rhombohedral ordered Si$_{0.5}$Ge$_{0.25}$Sn$_{0.25}$ [No. 160] was studied in HSE, where its theoretical smallest direct gap equals 0.505 eV.
Within GGA-PBEsol, a K2NiF4-type Rb$_2$CdCl$_4$(100) slab (5.2 Å film) is found to have a theoretical smallest direct gap of 3.977 eV.
Within HSE06@PBE, a rhombohedral Y$_2$O$_3$(0001) slab [No. 167] (10.1 Å film) is found to have a theoretical smallest direct gap of 3.933 eV. When bulk Y2O3 (cubic, Ia-3) is measured, the band gap is 5.6 eV.
The (10-10) surface of 2H-SiC [P63mc] (5.4 Å film, hydrogen-capped) was studied in HSE06@PBE, where its theoretical smallest direct gap equals 4.557 eV. In the lab, bulk SiC (3C, F-43m) shows a smallest direct gap of 6.0 eV (298 K).
a beta-Ga$_2$O$_3$(100) slab [No. 12] (17.9 Å film) was studied in PBE0@PBE, where its theoretical smallest direct gap equals 4.713 eV. When bulk Ga2O3 (β, C2/m) is measured, the smallest direct gap is 4.9 eV (ARPES).
Within GGA-PBEsol, a MgO(001) slab (10.4 Å film) is found to have a theoretical smallest direct gap of 3.908 eV. In experiments on bulk MgO (rock salt, Fm-3m), the band gap is 7.83 eV.
a CsCl-type CsAu(110) slab (9.3 Å film) was studied in HSE06@PBE, where its theoretical smallest direct gap equals 1.923 eV.
a WZ InP(11$\bar{2}$0) slab (6.2 Å film) was studied in GLLB-SC, where its theoretical smallest direct gap equals 2.700 eV. When InP (P63mc) is measured, the band gap is 1.42 eV (nanostructure, 300 K, photoluminescence).
a rhombohedral ordered Zn$_{0.5}$Cd$_{0.5}$Se(11$\bar{2}$0) slab [No. 160] (8.3 Å film) was studied in HSE06@PBE, where its theoretical smallest direct gap equals 2.473 eV. In the lab, bulk Zn0.5Cd0.5Se (alloy, F-43m) shows a band gap of 2.1 eV (experimental value quoted from Adachi's 2009 compilation).
A sheet of orthorhombic ordered W$_{0.5}$Mo$_{0.5}$Se$_2$ [No. 59] (1 layer) was studied in HSE, where its theoretical smallest direct gap equals 2.052 eV. Experiment gives bulk W0.5Mo0.5Se2 (alloy, P63/mmc) a smallest direct gap of 1.6 eV (80 K, reflectance).
A sheet of 3R-MoSSe [R3m] (2 layers) was studied in LDA, where its theoretical smallest direct gap equals 1.152 eV.
an orthorhombic Ga$_3$Al$_2$P$_2$As$_3$(100) slab [No. 44] (6.0 Å film) was studied in HSE06@PBE, where its theoretical smallest direct gap equals 1.259 eV.